First-principles data

* zinc-blende InP, (110) surface, 12.6 Å thick film: r2SCAN electron affinity (EA) 4.10 eV; vs expt.: electron affinity = 4.38 eV (single crystal, (110) face, photoelectric threshold minus gap)
* Ge4H, freestanding sheet, outermost H replaced by F: HSE06 electron affinity (EA) 6.84 eV
* rock-salt MgO, (001) surface, 6.3 Å thick film: PBEsol electron affinity (EA) 1.74 eV; vs expt.: MgO (Fm-3m): electron affinity = 1 eV
* Bi2OSe2, freestanding sheet: HSE06@PBE electron affinity (EA) 4.08 eV
* Cd3Se2Te [P3m1], (11-20) surface, 6.6 Å thick film: PBE electron affinity (EA) 3.91 eV
* YAlInN3 [P3m1], (11-20) surface, 4.8 Å thick film: PBEsol electron affinity (EA) 3.71 eV
* GaAlNAs [P3m1], (11-20) surface, 3.6 Å thick film: PBE electron affinity (EA) 3.05 eV
* CaZnBiF [P4/nmm], (100) surface, 8.4 Å film: r2SCAN electron affinity (EA) 2.44 eV
* CuI-V, freestanding sheet, N = 2 layers: PBEsol+D3(BJ) electron affinity (EA) 2.90 eV; vs expt.: CuI (F-43m): electron affinity = 3 eV
* Bi2Te3 [R-3m], sheet, 2 layers: rev-vdW-DF2 electron affinity (EA) 4.61 eV; vs expt.: Bi2Te3 (R-3m): electron affinity = 5.2 eV
* sphalerite (ZnS), (110) surface, 9.5 Å thick film: r2SCAN electron affinity (EA) 3.34 eV; vs expt.: electron affinity = 3.8 eV ((110) face, photoemission ionisation energy minus band gap)
* ordered InSe0.75S0.25, freestanding sheet: PBEsol (remark: doubtful) electron affinity (EA) 4.49 eV
* c-Si, (110) surface, H-passivated thin film, t = 15.4 Å: HSE06@PBE electron affinity (EA) 3.51 eV
* SnBiSbTe4 [R3m], freestanding sheet, 1-layer-thick film: vdW-DF-cx (remark: doubtful) electron affinity (EA) 4.24 eV
* GaScN2 [R3m], (11-20) surface, 6.6 Å film: PBE electron affinity (EA) 2.58 eV
* BiSbTe3 [P21/m], freestanding sheet, N = 2 layers: PBE+D4 electron affinity (EA) 4.34 eV